With r2SCAN, we obtain for NbBe5 (space group P6/mmm) a calculated density of 4.01 g/cm³, an E_coh per atom of 4.45 eV atom⁻¹ and a total density of states (TDOS) at EF of 0.33 per eV per atom.

Calculations on KNaThF6 (space group P-3) with r2SCAN+rVV10 yield a calculated density of 5.15 g/cm³, an energy above the convex hull of competing phases of -4 meV per atom and an E_coh per atom of 5.43 eV atom⁻¹. Experimentally, it has a density of 4.985 g/cm³ (single crystal, calculated from X-ray cell, X-ray diffraction).

Calculations on TiReSi (space group P-62m) with PBE yield a calculated density of 10.03 g/cm³, an energy above the convex hull of competing phases of -187 meV per atom, an E_coh per atom of 6.62 eV atom⁻¹ and a total density of states (TDOS) at EF of 0.23 per eV per atom.

With r2SCAN, we obtain for MoCo3B2 (space group P6/mmm) a B0 of 306 GPa.

Calculations on AuOBr (space group P3m1) with HSE06 yield a calculated minimum direct energy gap of 2.15 eV.

With r2SCAN, we obtain for KTaF6 (space group R-3) (treated as non-magnetic) a formation energy per atom of -3.50 eV atom⁻¹.

Calculations on RbS (space group P-62m) with r2SCAN+rVV10 yield a V/N of 33.8 Å^3/atom. Experimentally, RbS (R-3m) has a volume of 39.38 Å³/atom (diffraction).

With r2SCAN, we obtain for CoFeO(PO4) (space group C2/c) a formation energy per atom of -1.91 eV atom⁻¹.